DFT results

Q: What does r2SCAN meta-GGA give for a 2D sheet of orthorhombic BN (Fmm2) (4 layers)?
A: The electron affinity (EA) is 1.68 eV.
Measurements on BN (cubic, F-43m) find an electron affinity of -0.3 eV.

Q: What does DFT-LDA give for a (100)-oriented orthorhombic In3PAsSb surface (Imm2) (6.5 Å film)?
A: The electron affinity (EA) is 4.76 eV.

Task: estimate the rev-vdW-DF2 result for a 2D sheet of β-InSe (2 layers).
Answer: electron affinity (EA) 4.92 eV
As measured, InSe (layered, R3m) has an electron affinity of 4.45 eV (few layers).

Task: estimate the HSE03 result for the (11-20) surface of CdHgSSe (R3m) (4.2 Å film).
Answer: electron affinity (EA) 3.87 eV

Task: estimate the r²SCAN+rVV10 result for a (010)-oriented monoclinic SnPbTe2 surface (C2/m) (4.6 Å film).
Answer: electron affinity (EA) 3.67 eV

Q: What does DFT (PBEsol) give for a (0001)-oriented beta-Si3N4 surface (5.8 Å film)?
A: The electron affinity (EA) is 3.93 eV.
In experiments on Si3N4 (amorphous), the electron affinity is 2.1 eV.

Task: estimate the DFT (PBEsol) result for a (11-20)-oriented rhombohedral In2PSb surface (R3m) (6.6 Å film).
Answer: electron affinity (EA) 4.60 eV

Task: estimate the DFT (PBE) result for the (11-20) surface of Ag2LiCl2Br (P3m1) (7.7 Å film).
Answer: electron affinity (EA) 3.95 eV